Calculated properties

ordered Ba0.5Ca0.5IrGe3 (#38) (under 12 GPa) was studied in r2SCAN+SOC, where its V/N equals 18.4 Å³ per atom.

Within PBEsol, Mn3Nb2Si (#166) is found to have a ΔHf of -0.44 eV/atom.

Ta2RhAl3 (P63/mmc) was studied in HSE06, where its elastic stiffness constant C33 equals 363.8 GPa, its elastic stiffness constant C44 equals 124.2 GPa, its Poisson's ratio (Voigt–Reuss–Hill average) equals 0.248, its polycrystalline longitudinal sound velocity equals 5.891 km/s, its transverse elastic wave velocity in the polycrystal equals 3.409 km/s and its θD from the mean sound velocity equals 455.2 K.

Within PBEsol+U, paramontroseite vanadium(IV) oxide (#62) (ε_biax = -2.4% in the (010) plane) is found to have an average DOS within approximately ±0.4 eV of the Fermi level of 0.387 states/eV per atom, a spin polarization P close to the Fermi level of 100 % and a largest atomic spin magnetic moment of 1.145 μ_B.

Within AM05, RbB2NbO6 (#148) is found to have a calculated direct gap Eg,dir of 2.243 eV.

Within MS-B86bl, Nb2As (#139) is found to have a V/N of 17.0 Å³ per atom.

Sc2YLaSb2 (#74) was studied in LDA, where its average DOS within approximately ±0.4 eV of the Fermi level equals 1.065 states/eV per atom.

ordered MgTe0.5Se0.5 (#123) ((1,1) superlattice) was studied in PET-OMAD-S+D3(BJ) (machine-learned potential), where its K0 equals 61 GPa.

niobium(IV) selenide (#12) was studied in PBEsol+DMFT, where its largest persistent d-electron local moment in the paramagnet equals 0.168 μ_B, its largest instantaneous d-shell moment m_inst equals 1.708 μ_B and its quasi-particle mass in units of the bare band mass equals 1.125.

Within optB88-vdW, Ir3Sc2Ca (#123) (remark: doubtful: it includes the strain energy of another functional's geometry) is found to have a ΔHf of -0.88 eV/atom.

B1 baria was studied in PBEsol, where its largest normal-mode wavenumber at the simulation cell's Brillouin-zone center equals 168.1 1/cm.

Ga2BaSe4 (#66) was studied in HSE06, where its calculated energy band gap equals 2.85 eV.

TiTaGe (#139) was studied in HSE06, where its average DOS within approximately ±0.2 eV of the Fermi level equals 0.393 states/eV per atom, its G_Hill equals 74.91 GPa, its VRH Young's modulus equals 197.5 GPa, its elastic stiffness constant C11 equals 252.7 GPa, its elastic stiffness constant C12 equals 158.6 GPa and its elastic stiffness constant C13 equals 115.7 GPa.

AgNi3Fe2 (#123) was studied in MS1, where its magnetic moment per atom equals 1.28 μB per atom.

ordered GaP0.2As0.4Sb0.4 (#44) (fixed In5PAs2Sb2 cell) was studied in PET-OMat-S (machine-learned potential), where its minimum optical phonon frequency ω_min at the Γ point (imaginary modes negative) equals 54.46 1/cm.

V3S3SeTe2 (#8) was studied in r2SCAN (remark: doubtful: it includes the strain energy of another functional's geometry), where its ΔHf equals -0.80 eV/atom.

GeCu2O4 (#15) (+1.2% strain applied along the [100] axis) was studied in PBEsol, where its largest atomic spin magnetic moment equals 0.563 μ_B, its strain energy equals 1.053 meV per atom and its σ (uniaxial, tension positive) equals 2.582 GPa. In experiments on unstrained GeCu2O4 (I41/amd), the ordered moment is 0.89 μB (for Cu, 2 K, neutron powder diffraction).

Within SevenNet-l3i5+D3(BJ) (machine-learned potential), Cu2BiYO4 (#164) ((1,1) superlattice) is found to have a K0 of 107 GPa.

ordered In1.5Ga0.5S1.5Se1.5 (#146) (ε_biax = -1% in the (0001) plane) was studied in LDA, where its strain energy equals 2.240 meV per atom and its mean in-plane stress (negative in compression) equals -1.549 GPa.

GaCoFeV (#216) (ε_biax = -0.8% in the (001) plane) was studied in SevenNet-0 (machine-learned potential) (remark: without LO-TO splitting), where its highest Γ-point phonon frequency equals 208 1/cm.

Bi4MgO8 (#2) (ε_biax = -1% in the (001) plane) was studied in evGW0@r2SCAN, where its calculated direct gap Eg,dir equals 2.422 eV.

ZnLiCsO2 (#156) was studied in PBEsol, where its static dielectric constant ε0 equals 13.3.

Within r2SCAN, Cd2CaK2Te4 (#12) is found to have a ρ_calc of 4.476 g/cm3, an average nearest-neighbor distance ⟨dNN⟩ of 3.033 angstrom, a lattice constant a of 17.18 angstrom, a b lattice parameter of 4.562 angstrom, a lattice constant c of 8.585 angstrom and an angle β between the conventional lattice vectors a and c of 109.8 °.

ZnLiLa2Si2 (#187) was studied in AM05, where its calculated energy band gap equals 0.00 eV.